DFT results

When HfPo [P63/mmc] is calculated with HSE, the lowest optical phonon at the zone centre (negative if imaginary) is 74.33 cm⁻¹.

We ran GGA-PBEsol on Mn6NiBi2 [P-62m] (remark: doubtful) and found that its net moment is 0.02 μB per atom.

When Zr₅Cu₂Al [I4/mmm] is calculated with WC, the density of states within about 0.2 eV of the Fermi level is 0.804 states/eV per atom.

When NbMoRuCo [F4̄3m] is calculated with PET-OMat-S (machine-learned potential), the energy of formation is 0.15 eV per atom.

When ZnY2SiN4 [I-42m] (on the lattice of ZnY2GeN4) is calculated with GW (G0W0 from r²SCAN), the calculated smallest direct gap is 2.666 eV.

We ran r²SCAN on Na₄SrAs₂ [R3̄m] and found that its mean electron mass is 0.12 electron masses.

When C15 ZrNi₂ is calculated with r²SCAN, the volume is 13.8 Å³ per atom. Experiment gives it a volume of 13.84 Å³/atom (diffraction).

We ran r²SCAN on VMoPd₈ [P4/m] and found that its elastic constant C33 is 276.3 GPa, its elastic constant C44 is 112.3 GPa, its Poisson's ratio (Hill average) is 0.337, its longitudinal speed of sound in a polycrystal is 5.252 km/s, its transverse speed of sound in a polycrystal is 2.603 km/s and its elastic Debye temperature is 355.8 K.

When Si₂₄H₅₆BiI₉N₄ [P1̄] is calculated with r²SCAN, the bulk modulus is 3 GPa.

When Ba2CaS3 [P-3m1] is calculated with r²SCAN50, the calculated smallest direct gap is 5.904 eV.

We ran PET-OMat-S (machine-learned potential) on Y₂ZnN [Cmcm] and found that its energy of formation is -1.01 eV per atom.

We ran r²SCAN on Ti₄CuTe₈ [F4̄3m] and found that its Poisson's ratio (Hill average) is 0.306, its longitudinal speed of sound in a polycrystal is 3.551 km/s, its transverse speed of sound in a polycrystal is 1.877 km/s and its elastic Debye temperature is 207.7 K.

When chalcopyrite AgAlS₂ (under 3 GPa pressure) is calculated with HSE, the calculated band gap is 3.31 eV. When AgAlS2 (I-42d) at ambient pressure is measured, the band gap is 3.13 eV (single crystal, room-temperature gap).

When BaCaAg₂Te₂F₂ [P4mm] is calculated with mTASK, the hole mass (harmonic mean over directions) is 0.615 m_e.

When YFe₂S₆ [P3̄1m] is calculated with DFT-LDA, the net moment is 0.00 μB per atom.

We ran HSE06+D3(BJ) on C₂N₂Se₃ [Pnma] (under 2 GPa pressure) and found that its calculated smallest direct gap is 2.831 eV.

When Cd₂HgO₃ [Imm2] is calculated with MS2 (remark: doubtful: it includes the strain energy of another functional's geometry), the energy of formation is -0.69 eV per atom.

We ran r²SCAN+SOC on Rh₃Ni [R3̄m] and found that its density of states within about 0.2 eV of the Fermi level is 1.289 states/eV per atom, its largest spin moment on one atom is 0.788 μB and its largest orbital moment on one atom, in size is 0.067 μB.

We ran SevenNet-0 (machine-learned potential) on Ga3Al2P2Sb3 [I-4m2] and found that its volume is 25.8 Å³ per atom.

When γ-WO₃ (+1.5% biaxial strain parallel to (010), zero out-of-plane strain) is calculated with GGA-PBEsol, the mean distance to the nearest neighbour is 1.806 Å, the shortest distance from W to its first shell of neighbours is 1.781 Å and the longest distance from W to its first shell of neighbours is 2.118 Å.

When CrCo3 [Pmmm] is calculated with PBEsol+SOC, the calculated band gap is 0.00 eV.

We ran DD-r²SCANH+SOC on CCl4 [I-42m] and found that its onset of strong absorption (10 per μm) is 10.04 eV, its reflectance at 589 nm is 5.091 %, its refractive index at 589 nm is 1.583, its extinction coefficient at 589 nm is 0.000, its refractive index at 193 nm is 1.687 and its extinction coefficient at 193 nm is 0.000.

When WV₂O₆ [P4₂/mnm] (+1.5% [100] uniaxial strain) is calculated with r²SCAN, the density of states within about 0.4 eV of the Fermi level is 0.366 states/eV per atom, the spin polarisation near the Fermi level is 99.23 %, the largest spin moment on one atom is 1.567 μB, the energy relative to the unstrained cell is 1.209 meV/atom and the uniaxial stress, positive in tension is 2.329 GPa. When unstrained WV2O6 (P42/mnm) is measured, the ordered moment is 0.9 μB (for V, neutron powder diffraction).

When Ca₄SbS₂Cl [I4/mmm] is calculated with OFR2 (remark: doubtful), the mean electron mass is 0.42 electron masses.